First-principles data

| formula | space group | system | theory | remark | result | expt. |
|---|---|---|---|---|---|---|
| Pr2O2S | P-3m1 | holes | HSE06 hybrid DFT | - | Seebeck coefficient at 600 K (doping 1e+18 per cm³) 696 μV/K; Seebeck coefficient at 600 K (doping 1e+19 per cm³) 497 μV/K; Seebeck coefficient at 600 K (doping 1e+20 per cm³) 301 μV/K; Seebeck coefficient at 600 K (doping 1e+21 per cm³) 117 μV/K | - |
| AgMnCrS4 | Imma | at a temperature of 300 K | r2SCAN meta-GGA | metallic, and in good metals electrons carry most of the heat; the lattice part leaves out scattering by electrons, so may be too high | lattice thermal conductivity (a) 5.1 W/(m K); lattice thermal conductivity (b) 6.2 W/(m K); lattice thermal conductivity (c) 5.7 W/(m K) | - |
| Sr3MnN3 | Cmcm | - | r2SCAN meta-GGA | - | isochoric specific heat at 298 K 0.408 J/(g K) | - |
| tetragonal TlInTe2 | I4/mcm | - | r2SCAN+rVV10 | - | rms displacement along one axis at 0 K (Tl) 0.051 Å; rms displacement along one axis at 0 K (In) 0.044 Å; rms displacement along one axis at 0 K (Te) 0.044 Å | - |
| ν-DyBO3 | - | - | r2SCAN meta-GGA | - | rms displacement along one axis at 298 K (Dy) 0.065 Å; rms displacement along one axis at 298 K (B) 0.072 Å; rms displacement along one axis at 298 K (O) 0.086 Å | - |
| laffittite (AgHgAsS3) | - | holes | r2SCAN + spin-orbit coupling | - | Seebeck coefficient at 900 K (doping 1e+18 per cm³) 765 μV/K; Seebeck coefficient at 900 K (doping 1e+19 per cm³) 569 μV/K; Seebeck coefficient at 900 K (doping 1e+20 per cm³) 372 μV/K; Seebeck coefficient at 900 K (doping 1e+21 per cm³) 182 μV/K | - |
| Cs4Fe2O5 | C2/c | - | HSE06 hybrid DFT | - | electronic permittivity 3.28; refractive index 1.81; birefringence 0.147; reflectance below the gap 0.083; electronic polarisability 25.7 Å³ per formula unit | - |
| BaNi2(AsO4)2 | R-3 | at a temperature of 300 K | r2SCAN+U | - | median speed (heat carriers along the worst direction) 1.6 km/s; median lifetime (heat carriers along the worst direction) 11 ps | - |
| K2(HF)4(HF2)F | P21/c | - | r2SCAN meta-GGA | - | highest phonon frequency 3191 cm-1; highest longitudinal phonon frequency at gamma 3191 cm-1; mean phonon frequency 666 cm-1; Debye temperature of the mean phonon frequency 1279 K; widest phonon gap 524 cm-1; zero point energy 124.0 meV/atom | - |
| BaSr2S3 | P-3m1 | - | r2SCAN+rVV10 and r2SCAN | - | electron Frohlich coupling 1.89; electron polaron binding 67 meV; electron polaron mass 0.65 m_e; hole Frohlich coupling 2.56; hole polaron binding 92 meV; hole polaron mass 1.4 m_e | - |
| Ba2MnReO6 | Fm-3m | - | r2SCAN meta-GGA | - | magnetic moment 0.4 μB/atom | saturation moment per atom 0.391 μB |
| Ba2Mn2O5 | Pbam | - | r2SCAN+U | - | highest phonon frequency 658 cm-1; highest longitudinal phonon frequency at gamma 656 cm-1; mean phonon frequency 291 cm-1; Debye temperature of the mean phonon frequency 558 K; widest phonon gap 16 cm-1; zero point energy 54.1 meV/atom | - |
| NiAs-type ScTe | P63/mmc | - | r2SCAN+rVV10 | - | mean phonon frequency (Sc) 176 cm-1; mean phonon frequency (Te) 116 cm-1 | - |
| Pt8In2As | P4/mmm | - | r2SCAN meta-GGA | - | vibrational free energy (50 K) 21 meV/atom; vibrational free energy (100 K) 15 meV/atom; vibrational free energy (200 K) -11 meV/atom; vibrational free energy (298 K) -48 meV/atom; vibrational free energy (600 K) -207 meV/atom; vibrational free energy (1000 K) -479 meV/atom | - |
| Zn2PtO4 | Imma | at a temperature of 300 K | r2SCAN meta-GGA | - | lattice thermal conductivity 20 W/(m K); isotopically pure lattice thermal conductivity 20 W/(m K); lattice thermal conductivity in 100 nm grains 8.7 W/(m K); lattice thermal diffusivity 7.0 mm²/s; isochoric heat capacity 2.85 MJ/(m³ K); heat capacity weighted anharmonic linewidth percent of frequency 1.5 | - |
| TaP | I41md | - | r2SCAN meta-GGA | - | states at Fermi level with spin-orbit coupling 0.04 per eV per atom; cohesive energy with spin-orbit coupling 6.48 eV/atom | - |
| KNiIO6 | P312 | at 300 K | r2SCAN meta-GGA | - | cubic forces at classical thermal displacements percent of harmonic 13; four phonon percent of heat carrying phonons scattering 10; tunnelling percent of conductivity 2 | - |
| YPS4 | I41/acd | - | r2SCAN meta-GGA | - | isochoric specific heat at 298 K 0.517 J/(g K) | - |
| La2MgS4 | Pnma | - | r2SCAN+rVV10 | - | mean on site force constant (La) 121 N/m; mean on site force constant (Mg) 110 N/m; mean on site force constant (S) 95 N/m | - |
| Ca5P8 | C2/m | at a temperature of 600 K | r2SCAN meta-GGA | - | cubic forces at classical thermal displacements percent of harmonic 25; four phonon percent of heat carrying phonons scattering 14; tunnelling percent of conductivity 14 | - |
| CoCr2Se3S | Cm | at a temperature of 300 K | r2SCAN meta-GGA | - | lattice thermal conductivity within one 100 nm grain (a) 1.9 W/(m K); lattice thermal conductivity within one 100 nm grain (b) 3.5 W/(m K); lattice thermal conductivity within one 100 nm grain (c) 2.7 W/(m K) | - |
| TiRuIrAl | F-43m | - | r2SCAN meta-GGA | - | mean longitudinal polar phonon 41 meV | - |
| SrLa2WO7 | P21/c | - | HSE06 hybrid DFT | - | electronic permittivity 4.19; refractive index 2.05; birefringence 0.033; reflectance below the gap 0.118; electronic polarisability 19.3 Å³ per formula unit | - |
| MnPO4 | C2/c | - | r2SCAN+U | - | highest phonon frequency 1156 cm-1; highest longitudinal phonon frequency at gamma 1156 cm-1; mean phonon frequency 499 cm-1; Debye temperature of the mean phonon frequency 957 K; widest phonon gap 221 cm-1; zero point energy 92.8 meV/atom | - |